Q: What does PET-OMat-S (machine-learned potential) give for orthorhombic NbCoCu (Imma)?
A: The volume per atom is 13.3 Å3/atom.

Q: What does PET-OMat-S (machine-learned potential) give for Hf2VC3 (C2/m)?
A: The volume per atom is 11.3 Å3/atom.

Q: What does PET-OMat-S+D3(BJ) (machine-learned potential) give for monoclinic SnGeSi₄O₁₂ (C2)?
A: The volume per atom is 13.5 Å3/atom.

Q: What does DFT (PBE) give for L12 Fe₃Pt?
A: The volume per atom is 13.0 Å3/atom.
Measurements on Fe3Pt (Pm-3m) find a volume of 12.97 Å³/atom (diffraction).

Q: What does DFT (PBE) give for hexagonal SbIn₂P₃ (P6̄m2)?
A: The volume per atom is 22.0 Å3/atom.

Task: estimate the rVV10 result for trigonal TaVSn₂S₆TeSe (P3m1) (+1.6% biaxial strain in the (0001) plane).
Answer: volume per atom 23.6 Å3/atom

Task: estimate the Stillinger-Weber (force field) result for wurtzite CdTe (P6₃mc).
Answer: volume per atom 34.0 Å3/atom
In the lab, CdTe (F-43m) shows a volume of 34.01 Å³/atom (diffraction).

Task: estimate the MACE-MPA-0 (machine-learned potential) result for rhombohedral Zr₄WC₅ (R3̄m) (-3% uniaxial strain along [0001]).
Answer: volume per atom 12.4 Å3/atom

Q: What does PET-OMAD-S (machine-learned potential) give for Ga5AlAs6 (Pmm2)?
A: The volume per atom is 22.8 Å3/atom.

Task: estimate the PET-OMat-S (machine-learned potential) result for A15 Zr₃Au (Pm3̄n) (+1% biaxial strain in the (110) plane).
Answer: volume per atom 21.4 Å3/atom
In the lab, unstrained Zr3Au (Pm-3n) shows a volume of 20.64 Å³/atom (diffraction).

Task: estimate the PBE+D3(BJ) result for rhombohedral HAsO₃ (R3̄).
Answer: volume per atom 9.1 Å3/atom

Q: What does SevenNet-0 (machine-learned potential) give for monoclinic Hf₈C₃N₃ (Cm) (Cm order with 50% unlike pairs)?
A: The volume per atom is 13.9 Å3/atom.

Q: What does PBE+U give for triclinic NaLi₃V₂F₁₂ (P1)?
A: The volume per atom is 12.1 Å3/atom.

Task: estimate the DFT (PBE) result for tetragonal HfGeTi₂O₈ (P422).
Answer: volume per atom 10.1 Å3/atom

Q: What does MS2 give for NbP (P63/mmc)?
A: The volume per atom is 16.2 Å3/atom.

Q: What does rev-vdW-DF2 give for rock-salt PbSe (Fm-3m) (started as Pnma)?
A: The volume per atom is 29.3 Å3/atom.
When it is measured, the volume is 28.71 Å³/atom (diffraction).

Q: What does rev-vdW-DF2 give for orthorhombic W₂O₅ (Cmmm)?
A: The volume per atom is 13.1 Å3/atom.

Task: estimate the DFT (PBE) result for orthorhombic WMoCu₃Al₃ (Pmm2) (-0.8% uniaxial strain along [100]).
Answer: volume per atom 14.1 Å3/atom

Task: estimate the DFT (PBE) result for cubic Pt₃Au (Pm3̄m).
Answer: volume per atom 16.1 Å3/atom

Task: estimate the PBE+D3(BJ) result for MoReTe4 (P-6m2) (at 4.5 GPa).
Answer: volume per atom 21.9 Å3/atom

Task: estimate the DFT (PBEsol) result for rhombohedral Ru₂RhNiAl₄ (R3̄m).
Answer: volume per atom 12.8 Å3/atom

Q: What does MACE-MPA-0 (machine-learned potential) give for MgZnGe2O6 (R3)?
A: The volume per atom is 9.9 Å3/atom.

Q: What does DFT (PBE) give for orthorhombic Co₅Ni₃Si₂Ge₂ (Pmm2)?
A: The volume per atom is 11.3 Å3/atom.

Q: What does DFT (PBEsol) give for Mg2Cd2TeSe3 (R3m)?
A: The volume per atom is 28.7 Å3/atom.

Q: What does DFT (PBEsol) give for cubic TiNbSi₂ (Fm3̄m)?
A: The volume per atom is 15.0 Å3/atom.

Q: What does DFT (PBE) give for Pb2ZrTiO6 (I4mm) (+2% uniaxial strain along [100])?
A: The volume per atom is 14.0 Å3/atom.

Q: What does PET-OMat-S (machine-learned potential) give for trigonal SiGe (P3̄m1) (+2.4% biaxial strain in the (11-20) plane)?
A: The volume per atom is 22.8 Å3/atom.

Q: What does PET-OMat-S (machine-learned potential) give for rhombohedral PbSnBi₂ (R3m)?
A: The volume per atom is 34.4 Å3/atom.

Task: estimate the DFT (r2SCAN) result for orthorhombic CrMnTe₂ (Pmma) (started as Pmc21) (remark: doubtful: it relaxed to a cell whose proportions differ from the given one's by over 8%).
Answer: volume per atom 24.4 Å3/atom

Task: estimate the PET-OMat-S (machine-learned potential) result for monoclinic Tl₃AsSe₂S (Cm) (+0.75% biaxial strain in the (001) plane).
Answer: volume per atom 31.1 Å3/atom

Q: What does DFT (PBE) give for hexagonal InSe (P6₃/mmc)?
A: The volume per atom is 26.4 Å3/atom.

Q: What does DFT (LDA) give for trigonal Hf₃S₄Se₂ (P3m1)?
A: The volume per atom is 21.5 Å3/atom.